Relaxed structures from a DFT study of Pd on Al's site in AlP (F-43m)

They can include metastable forms and reference structures, such as a clean host or a free molecule. Learned potentials proposed many of the starting structures, and made any amorphous part.

A periodic cell (Al26P27Pd, charge -1, atomic moments summing to 1.2 μB), relaxed in r2SCAN:
54
Lattice="-8.2175 0 8.2175 0 8.2175 8.2175 -8.2175 8.2175 0" pbc="T T T"
Al -2.719 0.006 2.724
Al -2.723 5.444 2.724
Al -8.225 5.512 2.726
Al -5.447 8.212 2.773
P -4.107 4.1 4.11
P -6.834 6.838 4.128
P -9.581 9.59 4.12
Al -5.498 0.006 5.495
Al -5.491 5.444 5.496
Al -8.21 8.209 5.483
Al -10.949 10.958 5.488
P -4.122 6.84 6.835
P -9.585 12.344 6.848
P -6.857 4.063 6.857
P -9.581 6.839 6.855
P -12.319 9.588 6.853
P -6.849 9.597 6.851
Pd -8.22 0.143 8.217
Al -8.216 5.445 8.218
Al -13.712 5.512 8.211
Al -2.719 5.515 8.224
Al -10.954 8.21 8.225
Al -5.478 8.21 8.212
Al -8.216 10.974 8.219
Al -13.701 10.919 8.257
P -9.577 4.063 9.578
P -12.31 6.838 9.6
P -6.853 6.841 9.58
P -9.585 9.597 9.586
P -4.114 9.589 9.581
P -12.318 12.343 9.583
P -6.848 12.344 9.589
P -9.557 15.1 9.568
P -14.993 9.543 9.665
Al -5.483 10.958 10.949
Al -8.222 8.21 10.955
Al -16.395 10.921 10.955
Al -10.959 10.966 10.96
Al -13.693 13.692 10.96
P -9.6 6.84 12.31
P -12.327 9.604 12.326
P -6.854 9.591 12.317
P -15.069 12.344 12.336
P -9.584 12.345 12.315
P -12.327 15.076 12.326
Al -8.209 5.516 13.713
Al -10.984 8.221 13.666
Al -8.262 10.924 13.696
Al -13.692 10.966 13.694
Al -10.959 13.692 13.693
P -9.662 9.559 14.985
P -12.337 12.344 15.069
P -15.089 15.101 15.094
Al -10.952 10.923 16.391

A periodic cell (Al26P27Pd, charge +1), relaxed in r2SCAN:
54
Lattice="-8.2175 0 8.2175 0 8.2175 8.2175 -8.2175 8.2175 0" pbc="T T T"
Al -2.74 0.085 2.742
Al -2.717 5.405 2.719
Al -8.181 5.521 2.741
Al -5.385 8.148 2.837
Al -8.197 10.92 2.765
P -4.106 4.083 4.109
P -9.57 9.587 4.144
P -6.828 6.828 4.16
Al -2.824 8.161 5.394
Al -5.48 0.086 5.474
Al -5.496 5.403 5.501
Al -10.952 5.494 5.484
Al -8.204 8.205 5.508
Al -10.945 10.968 5.492
Al -5.485 10.967 5.49
P -4.154 6.833 6.828
P -6.87 4.032 6.866
P -9.572 6.831 6.862
P -12.295 9.585 6.865
P -6.853 9.607 6.855
P -9.582 12.351 6.85
Pd -8.213 0.209 8.222
Al -8.217 5.435 8.22
Al -2.732 5.526 8.175
Al -10.93 8.204 8.229
Al -5.502 8.208 8.206
Al -13.679 10.918 8.232
Al -2.757 10.919 8.194
Al -8.218 10.975 8.219
Al -13.699 5.524 8.257
P -9.533 15.153 9.543
P -9.566 4.03 9.569
P -12.279 6.831 9.608
P -6.86 6.834 9.57
P -9.583 9.605 9.581
P -4.139 9.589 9.57
P -12.314 12.355 9.593
P -6.853 12.352 9.583
P -14.953 9.454 9.708
Al -8.229 8.205 10.928
Al -10.945 10.969 10.947
Al -5.49 10.97 10.944
Al -5.485 5.496 10.95
P -9.609 6.835 12.278
P -12.324 9.632 12.326
P -6.867 9.59 12.29
P -15.056 12.355 12.343
P -9.596 12.357 12.31
P -12.327 15.081 12.326
Al -8.257 5.526 13.696
Al -8.244 10.922 13.67
P -9.691 9.47 14.951
P -12.341 12.356 15.059
P -15.116 15.153 15.113

A periodic cell (Al26P27Pd, charge +1, atomic moments summing to 1.2 μB), relaxed in r2SCAN:
54
Lattice="-8.2175 0 8.2175 0 8.2175 8.2175 -8.2175 8.2175 0" pbc="T T T"
Al -2.732 2.757 0.024
Al -5.465 5.454 0.043
Pd -8.213 8.209 0.003
Al -2.723 0.048 2.726
Al -5.467 2.727 2.748
Al -0.023 2.762 2.74
Al -2.749 5.483 2.744
Al -8.175 5.452 2.757
Al -5.471 8.218 2.75
P -4.109 4.107 4.108
P -6.843 6.853 4.109
P -9.573 9.589 4.112
Al -5.495 0.047 5.491
Al -2.751 2.726 5.468
Al -8.194 2.759 5.481
Al -10.944 5.49 5.491
Al -5.471 5.483 5.472
Al -0.045 5.453 5.46
Al -8.207 8.214 5.483
Al -5.474 10.951 5.48
P -6.849 4.134 6.849
P -4.107 6.853 6.841
P -6.844 9.591 6.845
P -9.593 12.296 6.84
P -9.586 6.865 6.851
P -12.327 9.587 6.862
Al -5.481 2.76 8.193
Al -8.217 5.498 8.219
Al -2.751 5.456 8.171
Al -10.955 8.214 8.228
Al -5.479 8.215 8.207
Al -8.217 10.94 8.218
P -9.586 4.134 9.587
P -12.331 6.854 9.592
P -6.848 6.865 9.585
P -15.063 9.596 9.597
P -9.591 9.59 9.59
P -4.109 9.588 9.573
P -12.329 12.331 9.601
P -6.843 12.297 9.593
P -9.56 15.021 9.565
Al -5.488 5.493 10.947
Al -8.227 8.214 10.953
Al -10.954 10.951 10.96
P -9.594 6.852 12.323
P -12.322 9.597 12.329
P -6.863 9.589 12.322
P -15.05 12.331 12.323
P -9.598 12.33 12.333
P -12.324 15.068 12.328
Al -10.958 8.216 13.691
P -9.585 9.592 15.062
P -12.319 12.33 15.056
P -15.093 15.019 15.086

A periodic cell (Al26P27Pd, charge -3), relaxed in r2SCAN:
54
Lattice="-8.2175 0 8.2175 0 8.2175 8.2175 -8.2175 8.2175 0" pbc="T T T"
P -4.117 4.11 4.101
P -6.86 6.843 4.088
P -9.597 9.585 4.089
Al -5.501 5.477 5.481
Al -8.227 8.208 5.454
Al -10.961 10.942 5.476
P -6.857 4.084 6.841
P -9.599 6.835 6.838
P -4.104 6.836 6.84
P -12.349 9.583 6.839
P -6.853 9.585 6.836
P -9.6 12.334 6.836
Pd -8.233 0.048 8.2
Al -8.226 5.447 8.211
Al -10.982 8.208 8.21
Al -5.467 8.206 8.207
Al -8.228 10.967 8.208
Al -13.742 10.907 8.274
Al -10.923 13.726 8.271
P -9.596 4.083 9.579
P -12.349 6.843 9.575
P -6.855 6.839 9.581
P -15.075 9.566 9.581
P -9.601 9.585 9.583
P -4.108 9.581 9.585
P -12.335 12.322 9.565
P -6.858 12.334 9.579
P -9.581 15.073 9.57
Al -10.956 5.478 10.934
Al -13.741 8.268 10.913
Al -16.38 10.907 10.912
Al -5.493 10.947 10.943
Al -8.286 13.726 10.91
Al -10.93 16.369 10.917
Al -8.23 8.205 10.969
Al -10.983 10.958 10.971
Al -13.696 13.664 10.958
P -9.598 6.835 12.333
P -12.334 9.56 12.32
P -6.853 9.58 12.326
P -15.088 12.321 12.319
P -9.58 12.319 12.32
P -12.338 15.061 12.315
Al -10.928 8.266 13.726
Al -8.286 10.904 13.724
Al -13.684 10.957 13.669
Al -16.384 13.726 13.73
Al -10.976 13.662 13.677
Al -13.739 16.369 13.722
P -9.598 9.573 15.053
P -12.334 12.319 15.073
P -15.086 15.072 15.07
Al -10.93 10.904 16.366
Al -13.745 13.725 16.367

A periodic cell (Al26P27Pd, charge -2, atomic moments summing to 0.6 μB), relaxed in r2SCAN:
54
Lattice="-8.2175 0 8.2175 0 8.2175 8.2175 -8.2175 8.2175 0" pbc="T T T"
P -4.104 4.103 4.104
P -6.84 6.842 4.098
P -9.575 9.591 4.09
Al -5.477 5.478 5.482
Al -8.207 8.214 5.458
Al -10.961 10.929 5.474
P -6.844 4.105 6.847
P -4.09 6.843 6.842
P -9.584 6.855 6.844
P -6.833 9.588 6.837
P -9.591 12.305 6.835
P -12.346 9.586 6.857
Pd -8.209 0.047 8.211
Al -8.213 5.469 8.216
Al -10.972 8.211 8.221
Al -5.452 8.214 8.209
Al -8.212 10.952 8.213
Al -10.919 13.704 8.234
Al -13.724 10.942 8.273
P -9.533 15.036 9.545
P -9.582 4.104 9.584
P -12.342 6.845 9.586
P -6.84 6.856 9.584
P -15.043 9.597 9.617
P -9.592 9.588 9.59
P -4.082 9.589 9.575
P -12.318 12.341 9.579
P -6.836 12.305 9.592
Al -10.951 5.481 10.945
Al -13.717 8.261 10.937
Al -16.376 10.946 10.931
Al -8.231 13.701 10.929
Al -10.897 16.403 10.904
Al -8.22 8.211 10.97
Al -5.469 10.929 10.957
Al -10.966 10.966 10.971
Al -13.681 13.693 10.96
P -9.588 6.841 12.333
P -12.319 9.577 12.324
P -6.854 9.587 12.34
P -15.06 12.342 12.325
P -9.578 12.341 12.322
P -12.32 15.087 12.323
Al -10.927 8.26 13.715
Al -8.267 10.944 13.72
Al -13.672 10.965 13.678
Al -16.411 13.699 13.716
Al -10.959 13.691 13.686
Al -13.746 16.4 13.744
P -9.598 9.595 15.034
P -12.321 12.339 15.068
P -15.108 15.03 15.099
Al -10.917 10.94 16.374
Al -13.723 13.701 16.41

A periodic cell (Al26P27Pd, atomic moments summing to 0.6 μB), relaxed in r2SCAN:
54
Lattice="-8.2175 0 8.2175 0 8.2175 8.2175 -8.2175 8.2175 0" pbc="T T T"
Al -5.49 5.489 0.029
Al -2.702 0.046 2.711
Al -2.731 5.443 2.727
Al -8.181 5.482 2.745
Al -5.442 8.207 2.786
P -4.107 4.091 4.109
P -6.829 6.836 4.133
P -9.565 9.59 4.12
Al -5.516 0.045 5.507
Al -5.483 5.441 5.494
Al -10.955 5.495 5.482
Al -0.034 5.487 5.478
Al -8.202 8.208 5.488
Al -10.964 10.939 5.479
P -4.115 6.842 6.83
P -6.842 9.598 6.848
P -9.593 12.31 6.84
P -6.862 4.078 6.858
P -9.581 6.852 6.858
P -12.327 9.585 6.871
Pd -8.22 0.115 8.217
Al -8.217 5.463 8.219
Al -2.721 5.495 8.187
Al -10.955 8.206 8.233
Al -5.477 8.208 8.204
Al -13.707 10.941 8.247
Al -8.216 10.956 8.22
P -9.507 15.069 9.543
P -9.576 4.078 9.576
P -12.317 6.839 9.605
P -6.853 6.854 9.577
P -9.592 9.597 9.588
P -4.106 9.587 9.563
P -6.838 12.309 9.598
P -12.317 12.353 9.591
P -15.004 9.537 9.672
Al -8.231 8.209 10.949
Al -5.479 5.496 10.953
Al -16.406 10.949 10.962
Al -5.47 10.937 10.959
Al -10.957 10.967 10.958
P -9.605 6.84 12.306
P -12.327 9.612 12.325
P -6.871 9.591 12.317
P -15.055 12.354 12.336
P -9.598 12.357 12.315
P -12.327 15.091 12.326
Al -10.987 8.219 13.655
Al -13.693 10.967 13.696
Al -8.255 10.952 13.69
P -9.651 9.556 14.981
P -12.337 12.355 15.059
P -15.135 15.068 15.121
Al -10.949 10.945 16.396

A periodic cell (Al26P27Pd, atomic moments summing to 1.8 μB), relaxed in r2SCAN:
54
Lattice="-8.2175 0 8.2175 0 8.2175 8.2175 -8.2175 8.2175 0" pbc="T T T"
Al -2.73 2.733 0.016
Al -5.469 5.473 0.009
Al -2.743 0.016 2.743
Al -5.478 2.749 2.741
Al -0.012 2.735 2.732
Al -8.213 5.473 2.748
P -4.109 4.121 4.108
P -6.85 6.856 4.107
P -9.59 9.594 4.114
Al -5.474 0.016 5.475
Al -8.205 2.732 5.489
Al -2.74 2.748 5.476
Al -10.95 5.472 5.484
Al -5.478 5.488 5.475
Al -0.007 5.474 5.471
Al -8.217 8.219 5.479
Al -5.473 10.951 5.477
P -6.846 4.122 6.845
P -9.586 6.853 6.848
P -4.11 6.855 6.848
P -12.319 9.593 6.844
P -6.849 9.593 6.848
P -9.587 12.33 6.847
Al -5.485 2.736 8.202
Al -8.217 5.481 8.218
Al -2.747 5.474 8.207
Al -10.955 8.219 8.218
Al -5.479 8.219 8.217
Al -8.217 10.96 8.218
Pd -8.215 16.413 8.219
P -9.589 4.122 9.591
P -12.326 6.856 9.586
P -6.848 6.853 9.587
P -15.064 9.594 9.587
P -9.586 9.593 9.587
P -4.116 9.594 9.591
P -12.333 12.319 9.59
P -6.849 12.331 9.587
P -9.608 15.046 9.608
Al -10.958 5.489 10.959
Al -5.484 5.473 10.952
Al -13.698 8.222 10.955
Al -8.217 8.219 10.957
Al -10.958 10.952 10.962
P -9.586 6.856 12.327
P -12.324 9.588 12.328
P -6.845 9.594 12.321
P -15.062 12.319 12.32
P -9.588 12.318 12.336
P -12.326 15.056 12.327
Al -10.951 8.221 13.702
P -15.043 15.045 15.045
P -9.584 9.589 15.07
P -12.317 12.318 15.065

A periodic cell (Al63P64Pd, charge -1, atomic moments summing to 1.2 μB), relaxed in r2SCAN:
128
Lattice="-10.9567 0 10.9567 0 10.9567 10.9567 -10.9567 10.9567 0" pbc="T T T"
Al -2.724 5.447 2.725
Al -5.47 8.204 2.737
Al -10.96 8.258 2.719
Al -13.666 10.954 2.712
Al -8.179 10.959 2.78
P -4.107 4.099 4.107
P -6.846 6.84 4.111
P -9.572 9.58 4.124
P -12.321 12.324 4.112
Al -5.479 0.002 5.478
Al -5.478 5.467 5.479
Al -13.695 8.221 5.473
Al -8.22 8.204 5.489
Al -2.735 8.205 5.471
Al -10.95 10.952 5.475
Al -5.479 10.957 5.478
Al -13.688 13.689 5.478
P -4.11 6.84 6.847
P -6.846 9.58 6.848
P -12.323 15.069 6.849
P -6.85 4.099 6.85
P -9.589 6.83 6.856
P -12.322 9.584 6.851
P -15.063 12.324 6.852
P -9.586 12.327 6.851
Al -8.232 5.447 8.233
Al -16.441 8.221 8.219
Al -10.957 8.206 8.22
Al -5.484 8.205 8.223
Al -13.694 10.95 8.221
Al -8.215 10.953 8.216
Al -16.437 13.688 8.227
Al -10.952 13.7 8.22
Al -13.69 16.438 8.225
P -9.597 4.069 9.595
P -12.324 6.836 9.591
P -6.855 6.831 9.589
P -15.064 9.584 9.592
P -9.588 9.583 9.588
P -4.119 9.584 9.573
P -17.804 12.323 9.593
P -12.326 12.329 9.589
P -6.85 12.327 9.586
P -15.066 15.068 9.591
P -9.588 15.078 9.588
P -12.328 17.818 9.585
Pd -10.962 0.146 10.953
Al -10.957 5.447 10.957
Al -13.695 8.206 10.957
Al -8.219 8.206 10.958
Al -19.199 8.259 10.954
Al -2.711 8.262 10.961
Al -16.44 10.952 10.964
Al -10.957 10.954 10.957
Al -5.473 10.953 10.951
Al -19.19 13.653 10.993
Al -13.695 13.7 10.962
Al -8.219 13.701 10.953
Al -16.43 16.438 10.969
Al -10.956 16.457 10.958
P -12.318 4.069 12.318
P -15.059 6.83 12.325
P -9.59 6.836 12.323
P -17.792 9.581 12.342
P -12.326 9.583 12.325
P -6.85 9.585 12.321
P -15.064 12.327 12.328
P -9.588 12.329 12.325
P -4.109 12.324 12.32
P -17.801 15.065 12.328
P -12.326 15.078 12.326
P -6.847 15.069 12.323
P -15.056 17.825 12.318
P -9.584 17.817 12.331
P -12.287 20.581 12.297
P -20.472 12.283 12.403
Al -10.956 8.206 13.694
Al -5.474 8.221 13.695
Al -13.698 10.953 13.698
Al -8.22 10.951 13.693
Al -21.878 13.655 13.684
Al -16.434 13.698 13.703
Al -10.961 13.701 13.695
Al -5.476 13.688 13.687
Al -19.172 16.428 13.699
Al -8.223 16.437 13.691
Al -13.694 16.455 13.695
P -12.325 6.831 15.059
P -15.066 9.58 15.067
P -9.592 9.585 15.062
P -17.778 12.333 15.093
P -12.328 12.327 15.063
P -6.851 12.325 15.062
P -20.542 15.066 15.071
P -15.062 15.081 15.061
P -9.591 15.069 15.066
P -17.807 17.812 15.064
P -12.319 17.823 15.057
P -15.06 20.553 15.059
Al -8.22 8.221 16.44
Al -10.963 10.953 16.44
Al -19.167 13.698 16.438
Al -13.703 13.699 16.433
Al -8.226 13.689 16.436
Al -21.902 16.438 16.44
Al -16.436 16.443 16.435
Al -10.97 16.439 16.43
P -12.341 9.583 17.792
P -15.095 12.334 17.776
P -9.593 12.325 17.802
P -17.809 15.081 17.809
P -12.33 15.069 17.796
P -20.552 17.824 17.814
P -15.066 17.812 17.805
P -17.812 20.553 17.811
Al -13.734 10.965 19.135
Al -10.953 8.261 19.199
Al -8.248 10.954 19.202
Al -16.437 13.699 19.168
Al -10.996 13.66 19.182
Al -13.7 16.429 19.171
Al -19.176 16.455 19.176
P -12.405 12.298 20.461
P -15.073 15.069 20.542
P -17.814 17.824 20.552
P -20.577 20.581 20.58
Al -13.684 13.658 21.874
Al -16.441 16.439 21.901

A periodic cell (Al63P64Pd, charge +1), relaxed in r2SCAN:
128
Lattice="-10.9567 0 10.9567 0 10.9567 10.9567 -10.9567 10.9567 0" pbc="T T T"
Al -5.485 5.482 0.003
Al -8.233 8.271 0.045
Al -2.725 0.062 2.729
Al -2.725 5.434 2.725
Al -8.216 5.477 2.739
Al -5.455 8.183 2.746
Al -10.911 8.265 2.733
Al -10.942 13.655 2.75
Al -8.113 10.917 2.849
P -4.105 4.091 4.106
P -6.843 6.832 4.113
P -12.311 12.321 4.137
P -9.56 9.579 4.153
Al -5.479 0.038 5.477
Al -10.954 5.482 5.47
Al -5.478 5.458 5.478
Al -0.005 5.481 5.485
Al -13.689 8.229 5.481
Al -8.207 8.182 5.505
Al -2.747 8.183 5.452
Al -10.942 10.948 5.509
Al -5.478 10.928 5.478
Al -13.692 13.701 5.492
Al -8.205 13.699 5.498
P -6.85 4.091 6.849
P -4.112 6.833 6.843
P -9.588 6.822 6.866
P -12.321 9.578 6.859
P -6.852 9.573 6.856
P -15.052 12.324 6.862
P -9.58 12.334 6.859
P -12.32 15.067 6.857
Al -2.84 10.925 8.111
Al -8.232 0.062 8.226
Al -8.231 5.434 8.23
Al -2.74 5.478 8.216
Al -16.433 8.23 8.224
Al -10.953 8.202 8.227
Al -5.499 8.184 8.211
Al -0.046 8.269 8.225
Al -8.221 10.947 8.222
Al -13.683 10.951 8.23
Al -16.425 13.699 8.221
Al -10.951 13.701 8.228
Al -5.496 13.698 8.206
P -9.606 4.05 9.602
P -12.324 6.829 9.589
P -6.865 6.823 9.588
P -15.055 9.579 9.592
P -9.59 9.579 9.589
P -4.145 9.585 9.56
P -17.781 12.319 9.602
P -12.322 12.331 9.591
P -6.858 12.334 9.58
P -15.057 15.066 9.592
P -9.585 15.086 9.585
P -12.327 17.816 9.584
Al -2.721 8.274 10.91
Al -5.505 10.949 10.942
Al -2.742 13.651 10.937
Pd -10.954 0.212 10.959
Al -10.957 5.453 10.956
Al -5.471 5.481 10.95
Al -13.686 8.202 10.959
Al -8.227 8.203 10.953
Al -16.408 10.947 10.971
Al -10.957 10.953 10.956
Al -19.173 13.649 10.97
Al -13.685 13.7 10.961
Al -8.228 13.701 10.951
Al -10.956 16.447 10.957
P -12.309 4.049 12.309
P -15.048 6.823 12.325
P -9.59 6.829 12.322
P -12.323 9.579 12.322
P -6.858 9.58 12.319
P -15.055 12.333 12.332
P -9.591 12.331 12.321
P -4.131 12.321 12.31
P -17.803 15.054 12.337
P -12.328 15.086 12.327
P -6.856 15.067 12.319
P -15.044 17.846 12.314
P -9.585 17.816 12.33
P -12.252 20.63 12.269
P -17.767 9.582 12.352
P -20.44 12.201 12.442
Al -10.96 8.203 13.685
Al -5.481 8.231 13.687
Al -13.692 10.947 13.69
Al -8.229 10.952 13.681
Al -16.416 13.698 13.707
Al -10.961 13.701 13.684
Al -5.488 13.7 13.69
Al -19.172 16.435 13.698
Al -13.687 16.465 13.688
P -12.324 6.822 15.047
P -6.861 12.325 15.05
P -12.317 17.843 15.047
P -15.06 9.574 15.058
P -9.592 9.579 15.052
P -17.756 12.346 15.114
P -12.334 12.334 15.052
P -20.531 15.057 15.07
P -15.059 15.099 15.058
P -9.593 15.068 15.056
P -17.807 17.819 15.062
P -15.052 20.555 15.051
Al -8.225 8.23 16.43
Al -10.97 10.949 16.404
Al -13.707 13.699 16.415
Al -8.221 13.701 16.421
Al -16.436 16.455 16.434
P -12.353 9.583 17.761
P -15.114 12.346 17.755
P -9.603 12.323 17.776
P -17.81 15.099 17.811
P -12.339 15.06 17.796
P -20.553 17.843 17.822
P -15.065 17.818 17.806
P -17.819 20.556 17.817
Al -10.976 13.657 19.161
Al -13.699 16.434 19.17
Al -19.182 16.464 19.182
P -12.427 12.211 20.429
P -15.069 15.056 20.531
P -17.825 17.846 20.554
P -20.613 20.631 20.604

A periodic cell (Al63P64Pd, charge -2, atomic moments summing to 0.6 μB), relaxed in r2SCAN:
128
Lattice="-10.9567 0 10.9567 0 10.9567 10.9567 -10.9567 10.9567 0" pbc="T T T"
P -4.107 4.106 4.106
P -6.85 6.844 4.109
P -9.584 9.584 4.097
P -12.317 12.332 4.089
Al -5.481 5.472 5.479
Al -8.225 8.227 5.47
Al -10.954 10.956 5.451
Al -13.687 13.678 5.463
P -9.587 6.847 6.844
P -4.11 6.843 6.848
P -12.325 9.592 6.842
P -6.84 9.587 6.842
P -15.072 12.324 6.845
P -9.587 12.324 6.841
P -12.327 15.062 6.838
P -6.853 4.105 6.851
Al -8.229 5.47 8.23
Al -10.96 8.215 8.212
Al -5.467 8.227 8.226
Al -13.702 10.952 8.214
Al -8.209 10.959 8.21
Al -16.456 13.677 8.231
Al -10.953 13.697 8.211
Al -13.697 16.424 8.22
Al -10.941 19.184 8.245
P -9.589 4.104 9.589
P -6.843 6.847 9.586
P -12.326 6.852 9.59
P -15.074 9.592 9.59
P -9.585 9.589 9.585
P -4.091 9.585 9.583
P -17.832 12.328 9.6
P -12.329 12.328 9.586
P -6.839 12.324 9.587
P -15.079 15.061 9.588
P -9.587 15.066 9.586
P -12.336 17.789 9.578
Al -8.256 19.189 10.938
Pd -10.957 0.049 10.954
Al -10.958 5.461 10.958
Al -13.705 8.215 10.956
Al -8.211 8.216 10.959
Al -16.467 10.954 10.961
Al -10.958 10.956 10.957
Al -5.447 10.955 10.953
Al -19.211 13.681 11.01
Al -13.706 13.696 10.962
Al -8.21 13.696 10.952
Al -16.434 16.439 10.973
Al -10.958 16.446 10.957
Al -13.658 19.191 10.975
P -12.326 4.104 12.327
P -15.074 6.846 12.328
P -9.589 6.852 12.325
P -17.825 9.586 12.33
P -12.33 9.589 12.329
P -6.84 9.593 12.324
P -15.076 12.324 12.327
P -9.586 12.328 12.328
P -4.084 12.33 12.316
P -17.798 15.079 12.326
P -12.329 15.066 12.327
P -6.837 15.061 12.325
P -15.063 17.809 12.32
P -9.58 17.789 12.335
P -12.269 20.515 12.28
P -20.526 12.348 12.359
Al -13.624 21.883 13.628
Al -13.687 5.47 13.684
Al -16.449 8.228 13.687
Al -10.956 8.215 13.703
Al -19.202 11.001 13.674
Al -13.707 10.957 13.704
Al -8.213 10.952 13.699
Al -21.864 13.687 13.67
Al -16.448 13.7 13.702
Al -10.963 13.696 13.703
Al -5.461 13.677 13.684
Al -19.17 16.434 13.701
Al -13.699 16.446 13.699
Al -8.22 16.424 13.694
Al -16.421 19.175 13.695
Al -10.973 19.187 13.666
P -15.047 20.559 15.047
P -12.33 6.846 15.07
P -15.076 9.586 15.072
P -9.589 9.592 15.071
P -17.798 12.325 15.074
P -12.329 12.323 15.073
P -6.844 12.324 15.069
P -20.544 15.083 15.076
P -15.066 15.069 15.065
P -9.589 15.061 15.076
P -17.802 17.817 15.067
P -12.321 17.806 15.066
Al -13.691 8.227 16.444
Al -16.436 10.98 16.435
Al -19.169 13.7 16.424
Al -13.701 13.7 16.447
Al -21.9 16.438 16.437
Al -16.435 16.44 16.436
Al -10.972 16.438 16.433
Al -19.176 19.174 16.448
Al -13.695 19.174 16.422
Al -16.436 21.897 16.435
Al -10.962 10.954 16.463
Al -8.23 13.678 16.452
P -12.332 9.583 17.818
P -15.073 12.324 17.797
P -9.6 12.329 17.825
P -17.804 15.068 17.806
P -12.326 15.081 17.795
P -20.55 17.805 17.803
P -15.067 17.817 17.804
P -17.824 20.558 17.823
Al -13.67 11.001 19.197
Al -16.422 13.699 19.169
Al -11.007 13.685 19.203
Al -19.172 16.445 19.171
Al -13.7 16.433 19.171
Al -16.45 19.174 19.176
Al -19.247 21.881 19.243
P -12.348 12.348 20.515
P -15.073 15.08 20.545
P -17.808 17.807 20.55
P -20.601 20.51 20.588
Al -13.661 13.682 21.862
Al -16.438 16.438 21.897

A periodic cell (Al63P64Pd, atomic moments summing to 0.6 μB), relaxed in r2SCAN with forces of up to 0.15 eV/Å left:
128
Lattice="-10.9567 0 10.9567 0 10.9567 10.9567 -10.9567 10.9567 0" pbc="T T T"
Al -2.759 0.026 2.742
Al -5.494 2.752 2.741
Al -8.227 5.494 2.737
Al -2.728 5.454 2.732
Al -5.459 8.202 2.746
Al -10.951 8.254 2.73
Al -10.951 13.649 2.722
Al -8.166 10.934 2.778
P -4.112 4.109 4.11
P -6.848 6.848 4.112
P -9.579 9.589 4.124
P -12.331 12.326 4.117
Al -5.479 0.014 5.476
Al -8.224 2.748 5.475
Al -2.738 2.749 5.482
Al -5.481 5.478 5.482
Al -13.695 8.221 5.476
Al -8.222 8.206 5.488
Al -2.735 8.208 5.474
Al -5.481 10.948 5.478
Al -10.957 10.956 5.484
Al -8.214 13.695 5.482
P -6.85 4.107 6.85
P -4.111 6.851 6.849
P -6.858 9.585 6.85
P -15.062 12.331 6.847
P -12.323 15.077 6.85
P -9.591 6.838 6.859
P -12.327 9.587 6.85
P -9.591 12.332 6.851
Al -8.198 0.026 8.203
Al -5.465 2.75 8.217
Al -8.231 5.455 8.229
Al -2.73 5.496 8.221
Al -16.426 8.215 8.217
Al -10.962 8.21 8.222
Al -5.497 8.207 8.217
Al -2.787 10.949 8.18
Al -13.694 10.958 8.218
Al -8.225 10.957 8.219
Al -10.956 13.705 8.22
Al -5.487 13.697 8.214
P -9.596 4.071 9.595
P -12.324 6.831 9.588
P -6.864 6.839 9.589
P -15.056 9.583 9.587
P -9.592 9.584 9.588
P -4.137 9.59 9.576
P -17.777 12.326 9.581
P -12.323 12.33 9.586
P -6.862 12.335 9.587
P -15.056 15.08 9.588
P -9.591 15.083 9.587
P -12.325 17.835 9.592
Al -2.74 8.261 10.949
Al -2.748 13.659 10.943
Pd -10.973 0.056 10.952
Al -16.436 5.48 10.956
Al -10.96 5.453 10.958
Al -5.478 5.483 10.955
Al -13.689 8.207 10.954
Al -8.229 8.21 10.961
Al -19.17 8.256 10.97
Al -16.416 10.956 10.959
Al -10.958 10.954 10.956
Al -5.496 10.96 10.952
Al -19.166 13.66 10.955
Al -13.688 13.705 10.955
Al -8.227 13.707 10.957
Al -10.957 16.457 10.956
P -12.325 4.069 12.316
P -15.052 6.835 12.326
P -9.594 6.832 12.326
P -17.769 9.584 12.338
P -12.325 9.581 12.325
P -6.859 9.588 12.324
P -15.051 12.332 12.326
P -9.591 12.33 12.324
P -4.138 12.332 12.328
P -17.802 15.059 12.325
P -12.324 15.081 12.324
P -6.858 15.08 12.325
P -15.062 17.824 12.32
P -9.588 17.831 12.322
P -12.334 20.591 12.332
P -20.469 12.266 12.368
Al -10.956 8.209 13.694
Al -5.486 8.221 13.692
Al -13.69 10.953 13.696
Al -8.224 10.958 13.695
Al -16.424 13.696 13.696
Al -10.958 13.703 13.691
Al -19.174 16.424 13.694
Al -13.692 16.452 13.69
P -12.325 6.836 15.06
P -15.059 9.584 15.068
P -9.589 9.584 15.063
P -17.783 12.336 15.082
P -12.325 12.331 15.061
P -6.856 12.331 15.065
P -20.545 15.049 15.057
P -15.057 15.076 15.059
P -9.592 15.075 15.062
P -17.807 17.802 15.062
P -12.322 17.821 15.057
P -15.073 20.545 15.065
Al -8.216 8.218 16.432
Al -10.959 10.955 16.428
Al -13.697 13.695 16.432
Al -21.906 16.437 16.435
Al -16.432 16.435 16.431
Al -10.962 16.438 16.435
P -12.335 9.592 17.796
P -15.091 12.335 17.782
P -9.588 12.326 17.793
P -17.81 15.078 17.805
P -12.325 15.057 17.805
P -20.548 17.827 17.818
P -15.061 17.802 17.801
P -17.795 20.541 17.799
Al -10.959 8.268 19.197
Al -10.97 13.657 19.181
Al -13.697 16.423 19.172
Al -19.173 16.451 19.178
P -12.39 12.28 20.49
P -15.07 15.059 20.543
P -17.808 17.822 20.551
P -20.52 20.607 20.559
